First-principles data

fluorite-type SrCl2 [Fm-3m]
functional: vdW-DF3-opt2
bulk modulus: 39 GPa
measured: bulk modulus = 34.3 GPa (195 K, from ultrasonic pulse-echo elastic constants)

CaB6 [Pm-3m]
functional: BEEF-vdW
bulk modulus: 148 GPa
measured: bulk modulus = 170 GPa (powder, synchrotron XRD in a diamond anvil cell at room temperature)

dimorphite (As4S3) [Pnma]
functional: GGA-PBEsol
bulk modulus: 8 GPa
measured: bulk modulus = 17 GPa (β, 298 K, isothermal)

ZrSiS [P4/nmm]
functional: MS2
bulk modulus: 138 GPa
measured: bulk modulus = 141 GPa (tetragonal PbFCl-type, high-pressure synchrotron XRD)

triclinic CuWO4 [P-1]
functional: LAK
bulk modulus: 114 GPa
measured: bulk modulus = 139 GPa

gray tin (Sn)
functional: optB86b-vdW
bulk modulus: 39 GPa
measured: bulk modulus = 42.5 GPa (semiconducting form)

O'3-NaNiO2
functional: HSE06+D3
bulk modulus: 142 GPa
measured: bulk modulus = 119.6 GPa (monoclinic Jahn-Teller distorted layered, 290 K, high-pressure neutron powder diffraction)

perovskite KNiF3
functional: LAK
bulk modulus: 92 GPa
measured: bulk modulus = 85.07 GPa (perovskite, 298 K, adiabatic, ultrasonic pulse)

α-WSi2
functional: rVV10
bulk modulus: 210 GPa
measured: bulk modulus = 222 GPa

CuInTe2 [I-42d]
functional: MS2
bulk modulus: 51 GPa
measured: bulk modulus = 36 GPa

rock salt EuTe
functional: r²SCAN
bulk modulus: 35 GPa
measured: bulk modulus = 40 GPa

galenobismutite (PbBi2S4)
functional: RPBE
remark: it relaxed far from the starting structure
bulk modulus: 19 GPa
measured: bulk modulus = 43.9 GPa (galenobismutite, single crystal, single-crystal X-ray diffraction)